DFT results

formula & symmetry & case & method & remark & result & observed \\
\hline
NbMoB(041) slab & #63 & - & GGA-PBEsol & - & E$_{surf}$ 3.44 J/m2 & - \\
Sc$_{2}$InN & #194 & - & r²SCAN & - & mass density 5.30 g/cm³; E$_{compound}$ − E$_{competing}$ phases 39 meV per atom; cohesive energy of the solid 5.14 eV per atom; density of states at the Fermi energy 0.54 per eV per atom & - \\
In$_{7}$V$_{8}$WO$_{28}$ & #5 & - & r²SCAN & - & formation energy -2.24 eV per atom & - \\
Tb2Sn2O7 & Fd-3m & - & HSE & 4f levels left out & calculated bandgap 4.54 eV & - \\
ZnTiNb$_{2}$O$_{8}$(010) slab & #15 & - & the study of adsorption in HSE06 (starting from r2SCAN's structures) & - & energy of adsorption of CO from the Heyd–Scuseria–Ernzerhof (HSE06) functional -0.31 eV & - \\
BiTeO$_{4}$ & #9 & - & r2SCAN+rVV10 & - & average volume per atom 13.8 A^3/atom & - \\
MgIn2SnAs4 & I-42m & interstitial Cl & r2SCAN+rVV10, against HSE06's band edges & - & donor ionization energy ΔE$_{D}$ from the conduction band edge 0.09 eV; energy of the defect's acceptor level (E$_{VBM}$ = 0) 0.82 eV; min(E$_{T}$ − E$_{V}$, E$_{C}$ − E$_{T}$) for the deepest defect level 0.09 eV & - \\
MgHg3S4 & P-43m & - & r2SCAN+rVV10 & - & magnetization M 0.00 μB per atom & - \\
ThPdAl & #189 & - & LDA & - & mass density 9.97 g/cm³; E$_{compound}$ − E$_{competing}$ phases -61 meV per atom; density of states at the Fermi energy 0.47 per eV per atom & - \\
Li$_{2}$Mn$_{2}$Si$_{4}$O$_{11}$ & #2 & - & r2SCAN+U & - & elastic shear modulus 41 GPa; tensile modulus 105 GPa & - \\
ZrTe$_{3}$ & #11 & - & r2SCAN+rVV10 & - & E$_{exfol}$ 23.9 meV/Å² & - \\
Mg6Ni16Ge7 & Fm-3m & - & r²SCAN & - & average volume per atom 12.9 A^3/atom & - \\
RbCuO & #139 & - & HSE & - & calculated bandgap 2.69 eV & - \\
InGaS$_{3}$ & #36 & - & HSE & - & calculated bandgap 2.77 eV & InGaS3 (P61): band gap = 2.73 eV (imaging spectroscopic ellipsometry) \\
NaLi$_{2}$Bi(111) slab & #225 & - & r2SCAN+rVV10 & - & E$_{surf}$ 0.52 J/m2 & - \\
Hg12Cd11VO24 & C2/m & (10-1) surface & r²SCAN & - & work function 4.07 eV & - \\